With r2SCANh, we obtain for the Cs_Ba defect (site 2 of 4) in Ba5CrN5 [C2/m] (1 in every 20 substituted) a calculated width of the largest electronic gap close to EF of 0.281 eV, a net magnetic moment of the simulation cell (spin only) of 1 μ_B and a maximum local spin moment of 0.012 μ_B. With HSE06, we obtain for CsKZnSn [Amm2] a calculated width of the largest electronic gap close to EF of 0.691 eV and a calculated E_gap (HOMO-LUMO) of 0.691 eV. Calculations on the neutral Se_i defect in Hg3Zn5S5Se3 [P3m1] (cell size N_atoms = 48) with MS0 yield a calculated width of the largest electronic gap close to EF of 0.339 eV and a calculated E_gap (HOMO-LUMO) of 0.339 eV. Calculations on Nb substituting for Sn in LiNbO3-type ZnSnO3 [R3c] (12.5% Nb) with HSE06 (remark: doubtful: a missing or small moment may come from starting with too little spin, or none) yield a calculated width of the largest electronic gap close to EF of 3.199 eV. In experiments on undoped ZnSnO3 (R3c), the band gap is 3.4 eV. Calculations on the neutral V_Al defect (next to 4 As) in Al3PAs2 [I-4m2] (cell size N_atoms = 30) with DD-RSH-CAM yield a calculated width of the largest electronic gap close to EF of 0.983 eV, a calculated E_gap (HOMO-LUMO) of 0.667 eV, a net magnetic moment of the simulation cell (spin only) of 3 μ_B and a maximum local spin moment of 0.299 μ_B. Calculations on M-type LuTaO4 [C2/c] with HSEsol yield a calculated width of the largest electronic gap close to EF of 5.555 eV and a calculated E_gap (HOMO-LUMO) of 5.555 eV. Calculations on the Br_S defect (next to 1 Cu and 3 Sc) in YSc4CuS8 [R3m] (1 in every 16 substituted) with HSE06 yield a calculated width of the largest electronic gap close to EF of 2.025 eV and a calculated E_gap (HOMO-LUMO) of 0.000 eV. With HISS, we obtain for the Pt_Cu defect in SrCu2O2 [I41/amd] (1 in every 12 substituted) a calculated width of the largest electronic gap close to EF of 1.447 eV, a calculated E_gap (HOMO-LUMO) of 1.201 eV, a net magnetic moment of the simulation cell (spin only) of 1 μ_B and a maximum local spin moment of 0.331 μ_B. As measured, SrCu2O2 (I41/amd) has an optical gap of 3.34 eV (at an unstated temperature, by spectroscopic ellipsometry, on a polycrystal). Calculations on the neutral v_O defect (site 2 of 2) in TiVO3 [R32] (cell size N_atoms = 40) with HSE06 yield a calculated width of the largest electronic gap close to EF of 1.110 eV, a calculated E_gap (HOMO-LUMO) of 1.110 eV, a net magnetic moment of the simulation cell (spin only) of 0.000 μ_B and a maximum local spin moment of 2.089 μ_B. Calculations on the neutral V_Mo defect (site 1 of 2) in La3MoO6 [R-3] (cell size N_atoms = 40) with HSE06 (remark: not the ground state) yield a calculated width of the largest electronic gap close to EF of 1.811 eV, a calculated E_gap (HOMO-LUMO) of 1.811 eV and a maximum local spin moment of 1.782 μ_B. Calculations on Cd5Zn2S6Se [R3m] with HSE06 yield a calculated width of the largest electronic gap close to EF of 2.154 eV and a calculated E_gap (HOMO-LUMO) of 2.154 eV. Calculations on P substituting for Se in WSeTe [Pmmn] (1 in 8) with HSE06 (remark: doubtful: a missing or small moment may come from starting with too little spin, or none) yield a calculated width of the largest electronic gap close to EF of 0.720 eV, a net magnetic moment of the simulation cell (spin only) of 0.000 μ_B and a maximum local spin moment of 0.000 μ_B.